Simulation summary

alluaudite-type AgMn3(H2AsO4)(AsO4)2 by DFT-HSE06 → computed smallest valence-to-conduction band separation at the same k-point 3.28 eV
Rb2Hg2CrBr4 (space group I4/mmm) by r²SCAN+rVV10 → computed smallest valence-to-conduction band separation at the same k-point 0.79 eV, bandgap calculated with spin–orbit coupling (SOC) 0.74 eV
Sr5PbTe6 (space group C2/m) by DFT-HSE06 → computed smallest valence-to-conduction band separation at the same k-point 3.11 eV, bandgap calculated with spin–orbit coupling (SOC) 2.44 eV, computed smallest direct gap including spin–orbit coupling (SOC) 2.65 eV
RbEuAsS3 (space group P21/c) by DFT-HSE06 → computed smallest valence-to-conduction band separation at the same k-point 2.08 eV [experimental value: band gap = 2.0 eV]
MnPtS4 (space group C2/m) by DFT-HSE06 → computed smallest valence-to-conduction band separation at the same k-point 1.05 eV, bandgap calculated with spin–orbit coupling (SOC) 0.97 eV
Ba2NbF8 (space group Cm) by DFT-HSE06 → computed smallest valence-to-conduction band separation at the same k-point 2.33 eV
PbIn2PaCl8 (space group P2/m) by r²SCAN+rVV10 → computed smallest valence-to-conduction band separation at the same k-point 1.23 eV, bandgap calculated with spin–orbit coupling (SOC) 0.96 eV
Na2TbAcSe4 (space group P2/m) by r²SCAN+rVV10 (remark: 4f levels left out) → computed smallest valence-to-conduction band separation at the same k-point 2.43 eV, bandgap calculated with spin–orbit coupling (SOC) 2.24 eV, computed smallest direct gap including spin–orbit coupling (SOC) 2.28 eV
Rb2PdWS4 (space group Fddd) by DFT-HSE06 → computed smallest valence-to-conduction band separation at the same k-point 2.00 eV, bandgap calculated with spin–orbit coupling (SOC) 1.66 eV, computed smallest direct gap including spin–orbit coupling (SOC) 1.97 eV
Fr2KBr3 (space group P-3m1) by r²SCAN+rVV10 → computed smallest valence-to-conduction band separation at the same k-point 4.42 eV, bandgap calculated with spin–orbit coupling (SOC) 4.24 eV, computed smallest direct gap including spin–orbit coupling (SOC) 4.24 eV
Ce2N2Te (space group I4/mmm) by DFT-HSE06 → computed smallest valence-to-conduction band separation at the same k-point 1.47 eV, bandgap calculated with spin–orbit coupling (SOC) 1.17 eV, computed smallest direct gap including spin–orbit coupling (SOC) 1.17 eV
AgRhSnS3 (space group Cmcm) by DFT-HSE06 → computed smallest valence-to-conduction band separation at the same k-point 0.65 eV, bandgap calculated with spin–orbit coupling (SOC) 0.22 eV, computed smallest direct gap including spin–orbit coupling (SOC) 0.66 eV
sodium trihydrogen selenite (space group P21/c) by DFT-HSE06 → computed smallest valence-to-conduction band separation at the same k-point 5.78 eV, bandgap calculated with spin–orbit coupling (SOC) 5.73 eV [experimental value: optical gap = 4.95 eV (α, single crystal, 293 K, optical absorption edge)]
Mg4MnTe4Se (space group I-4) by DFT-HSE06 → computed smallest valence-to-conduction band separation at the same k-point 3.20 eV, bandgap calculated with spin–orbit coupling (SOC) 3.01 eV
KCu2VSe4 (space group Ama2) by DFT-r2SCAN → computed smallest valence-to-conduction band separation at the same k-point 1.09 eV
V5S4 (space group I4/m) by DFT-HSE06 → computed smallest valence-to-conduction band separation at the same k-point 1.06 eV
PbSbO2Cl (space group Cmcm) by GW (G₀W₀@r²SCAN) → computed smallest valence-to-conduction band separation at the same k-point 3.38 eV, Z_VBM 0.78, QP renormalization factor Z_CBM 0.83, bandgap calculated with spin–orbit coupling (SOC) 3.22 eV, computed smallest direct gap including spin–orbit coupling (SOC) 3.22 eV
Ba2FeAs2 (space group Ibam) by DFT-HSE06 → computed smallest valence-to-conduction band separation at the same k-point 0.46 eV
Na2Pb3CeSe6 (space group C2/m) by DFT-HSE06 → computed smallest valence-to-conduction band separation at the same k-point 1.48 eV, bandgap calculated with spin–orbit coupling (SOC) 1.19 eV, computed smallest direct gap including spin–orbit coupling (SOC) 1.31 eV
InV3O8 (space group P1) by DFT-HSE06 → computed smallest valence-to-conduction band separation at the same k-point 2.41 eV
Na2SrU2O7 (space group I4/mmm) by DFT-HSE06 → computed smallest valence-to-conduction band separation at the same k-point 3.85 eV
K3Mg2USe6 (space group C2/m) by r²SCAN+rVV10 → computed smallest valence-to-conduction band separation at the same k-point 1.48 eV, bandgap calculated with spin–orbit coupling (SOC) 1.26 eV
Ca3Y2Si3O12 (space group Ia-3d) by DFT-HSE06 → computed smallest valence-to-conduction band separation at the same k-point 5.67 eV, bandgap calculated with spin–orbit coupling (SOC) 5.67 eV
lead(IV) oxide (space group Pnma) by DFT-HSE06 → computed smallest valence-to-conduction band separation at the same k-point 0.66 eV, bandgap calculated with spin–orbit coupling (SOC) 0.49 eV, computed smallest direct gap including spin–orbit coupling (SOC) 0.69 eV [experimental value: PbO2 (β, P42/mnm): optical gap = 1.7 eV]
RaLa3Ni2O8 (space group Amm2) by DFT-HSE06 → computed smallest valence-to-conduction band separation at the same k-point 1.37 eV, bandgap calculated with spin–orbit coupling (SOC) 1.32 eV
NaBaAlS3 (space group Pnma) by DFT-HSE06 → computed smallest valence-to-conduction band separation at the same k-point 3.65 eV, bandgap calculated with spin–orbit coupling (SOC) 3.65 eV
Na5Tm4Si4O16F (space group I-4) by DFT-r2SCAN (remark: 4f levels left out) → computed smallest valence-to-conduction band separation at the same k-point 5.81 eV
Fr4H3F (space group Pm-3m) by DFT-HSE06 → computed smallest valence-to-conduction band separation at the same k-point 2.67 eV, bandgap calculated with spin–orbit coupling (SOC) 2.63 eV, computed smallest direct gap including spin–orbit coupling (SOC) 2.63 eV
CsLiNpSe3 (space group Cmcm) by DFT-HSE06 → computed smallest valence-to-conduction band separation at the same k-point 2.00 eV
CaHf(PO4)2 (space group Pnma) by DFT-r2SCAN → computed smallest valence-to-conduction band separation at the same k-point 5.92 eV, bandgap calculated with spin–orbit coupling (SOC) 5.81 eV
NASICON-type Na4Fe2(PO4)3 by DFT-HSE06 → computed smallest valence-to-conduction band separation at the same k-point 0.41 eV
Ag2Ni3(HPO4)(PO4)2 (space group Ima2) by DFT-HSE06 → computed smallest valence-to-conduction band separation at the same k-point 3.70 eV